{"compound": "Cd₂Mn₃O₈", "space_group": "C2/m", "system": "+1.5% biaxial strain in the (010) plane", "method": "LDA", "highest spin magnetic moment among all atomic sites [Bohr magnetons]": 2.711, "elastic strain energy [meV atom⁻¹]": 4.391, "mean biaxial stress (tension positive) [GPa]": 4.544}
{"compound": "CdCl2-type manganese chloride", "method": "r2SCAN", "remark": "not the ground state", "highest spin magnetic moment among all atomic sites [Bohr magnetons]": 4.429}
{"compound": "K₂V₄O₉", "space_group": "C2/m", "method": "r2SCAN", "highest spin magnetic moment among all atomic sites [Bohr magnetons]": 1.140}
{"compound": "RbCrSi₃O₈", "space_group": "P-1", "method": "PBE+U", "highest spin magnetic moment among all atomic sites [Bohr magnetons]": 2.900}
{"compound": "GdAuIn", "space_group": "P-62m", "method": "PBEsol", "highest spin magnetic moment among all atomic sites [Bohr magnetons]": 6.960}
{"compound": "CaMn₂Sb₂", "space_group": "P-3m1", "method": "BLYP", "highest spin magnetic moment among all atomic sites [Bohr magnetons]": 4.022, "lab value": "ordered moment = 3.4 μB (for Mn, neutron diffraction)"}
{"compound": "SbFeO3", "space_group": "P4mm", "method": "vdW-DF-cx", "highest spin magnetic moment among all atomic sites [Bohr magnetons]": 3.707}
{"compound": "EuSrVO₄", "space_group": "I4mm", "system": "-2% uniaxial strain along [100]", "method": "PBEsol", "highest spin magnetic moment among all atomic sites [Bohr magnetons]": 6.417, "elastic strain energy [meV atom⁻¹]": 4.309, "σ (uniaxial, tension positive) [GPa]": -5.367}